DFT results

BiFeO2S in P4mm by MACE-MPA-0 (machine-learned potential) (remark: not the ground state; without LO-TO splitting) -> highest optical phonon frequency at Γ 463 cm⁻¹
rutile titania in P4_2/mnm, +2.4% biaxial strain in the (100) plane by DFT (PBE) -> calculated minimum direct band gap 1.922 eV [observed: unstrained TiO2 (rutile, P42/mnm): smallest direct gap = 3.2 eV]
CuBS2 in I-42d by DFT (PBEsol) -> atomic volume 13.8 Å^3/atom
Bi3SbSe6, sheet by HSE06@PBE -> conduction band minimum below the vacuum level 4.90 eV
HfSSe, 2D sheet, +0.8% biaxial strain in its plane by DFT (r2SCAN) -> calculated E_g 1.18 eV
AgInO6Ti2 in I-42m by MACE-MPA-0+D3(BJ) (machine-learned potential) -> atomic volume 11.2 Å^3/atom
BCu6V6 in Fd-3m by DFT (PBE) -> formation energy per atom 0.12 eV per atom
InNi2O6Sb in R3, +3% biaxial strain in the (0001) plane, other dimensions held by DFT (PBE) -> max. atomic spin moment m_s 1.469 μB [observed: InNi2O6Sb (R3): ordered moment = 1.89 μB (for Ni, at 1.7 K, by neutron diffraction, on a powder)]
rhombohedral lead zirconium oxide in R3m by DFT (PBE) -> calculated density 7.638 g/cm³, nearest-neighbor distance averaged over all atoms 2.124 Å, unit-cell edge length a 5.935 Å, cell parameter along the c axis 7.407 Å, average distance from the Zr site to its 3 nearest neighbors 2.044 Å [observed: PbZrO3 (Pbam): density = 8.3 g/cm³]
B1 lead(II) telluride, +1% biaxial strain in the (001) plane, other dimensions held by PBE0@PBE -> calculated E_g 1.64 eV [observed: unstrained PbTe (rock salt, Fm-3m): band gap = 0.32 eV (300 K)]
O6Sr2TaTi in P4/mmm by DFT (r2SCAN) -> formation energy per atom -3.37 eV per atom
C2SiW in R3m by optB88-vdW -> atomic volume 11.8 Å^3/atom